DFT results

According to HSE, GeSi5 [I-4m2] has a calculated lowest direct band-gap energy E_dir of 1.208 eV.
According to rVV10, Al4Te3SeAt4 [P1] (external pressure of 1 GPa) has a frequency of the lowest Γ-point optical mode (negative values denote imaginary frequencies) of 25.96 cm⁻¹.
According to PET-MAD-S 1.6 (machine-learned potential), Cu2GaBTeSe3 [P1] has a mean atomic volume of 20.6 A^3/atom.
According to LAK, B2 VRu [Pm-3m] (+4.5% axial strain in the [111] direction) has a mean density of states in a window of roughly ±0.2 eV centred on E_F of 1.596 states/eV per atom, an average Fermi velocity of 3.028 10⁵ m/s, an E(ε) − E(0) of 19.91 meV/atom and a uniaxial normal stress (compression negative) of 10.02 GPa.
At the GGA-PBEsol level, InAl6N7 [R3m] shows a density of 3.988 g/cm^3, a mean nearest-neighbour distance of 1.902 angstrom, a unit cell dimension a of 3.150 angstrom, a unit-cell edge length c of 54.47 angstrom and a mean N-site bond distance (CN = 4) of 1.937 angstrom.
According to DD-r2SCANH, Al4P3As [I-42m] (+2.4% strain along [001], no Poisson relaxation) has a calculated bandgap energy of 2.24 eV.
According to GGA-PBEsol, CsKPbF6 [P3m1] has a maximum zone-centre phonon frequency ω_max of the modelled cell of 488.5 cm⁻¹.
At the HISS+SOC level, CsSiS3 [P-1] (remark: doubtful: the cell's symmetry or starting geometry may have kept it from a lower structure) shows a calculated bandgap energy of 3.86 eV.
At the GGA-PBEsol level, ReCu4In [F-43m] shows a density of 11.72 g/cm^3, a mean nearest-neighbour distance of 2.536 angstrom, a unit cell dimension a of 6.802 angstrom and a mean Re-site bond distance (CN = 16) of 2.850 angstrom.
According to GGA-PBEsol, LiPbIrH6 [F-43m] has a static relative permittivity of 54.1.
According to HSE, LuCuOTe [P4/nmm] (remark: without LO-TO splitting) has a highest Γ-point phonon frequency of 512 cm⁻¹.
According to HSE, Co2NiAl [P4/mmm] has a mean density of states in a window of roughly ±0.2 eV centred on E_F of 0.267 states/eV per atom, an electron spin polarization in an energy window around E_F of 2.38 % and a largest on-site spin moment of 1.990 μB.
At the rSCAN level, W2RuCu [Cmmm] shows a mean density of states in a window of roughly ±0.2 eV centred on E_F of 0.563 states/eV per atom.
According to HSE, Ti2AlSiGe [Imm2] has a Debye temperature from elastic constants of 553.1 K.
At the r²SCAN level, K2PbSe2O8 [R-3m] ((11-20) in-plane biaxial strain of -2.4%) shows a calculated lowest direct band-gap energy E_dir of 4.765 eV.
At the PET-OMat-S (machine-learned potential) level, Mo4Ir3Pt [Cmm2] (remark: without LO-TO splitting) shows a highest Γ-point phonon frequency of 223 cm⁻¹.
At the MACE-MPA-0 (machine-learned potential) level, ZrAsSe [Immm] (remark: without LO-TO splitting) shows a highest Γ-point phonon frequency of 222 cm⁻¹.
According to PBEsol+DMFT, TaRuRhGa [F-43m] has a max. long-lived d moment (PM state) of 0.167 μB, a max. d-shell μ_inst of 1.476 μB and a quasiparticle mass renormalization of 1.148.
According to HSE, Sn2Si3 [Imm2] (remark: doubtful) has a calculated bandgap energy of 0.30 eV.
As measured, unstrained SiO2 (P42/mnm) has an optical gap of 8.75 eV (single crystal, 290 K, optical absorption threshold). At the HSE level, coesite (silica) ((010) in-plane biaxial strain of +0.5%) shows a calculated lowest direct band-gap energy E_dir of 7.778 eV.
According to N12, Ti3TaN [Pm-3m] has a Hill-averaged Poisson ratio of 0.300, an aggregate compressional wave velocity V_P of 6.150 km/s, a shear sound speed (polycrystalline) of 3.286 km/s and a Debye temperature from elastic constants of 453.3 K.
According to PET-OMAD-S+D3(BJ) (machine-learned potential), SrCaPCl [P3m1] has a mean atomic volume of 29.0 A^3/atom.
At the GGA-PBEsol level, chalcopyrite silver gallium telluride (sheared by +3.6% between the [100] and [001] axes) (remark: without LO-TO splitting) shows a highest Γ-point phonon frequency of 202 cm⁻¹.
According to AM05, CsRbV2N4 [F-43m] (-1% axial strain in the [110] direction) has a mean atomic volume of 17.8 A^3/atom.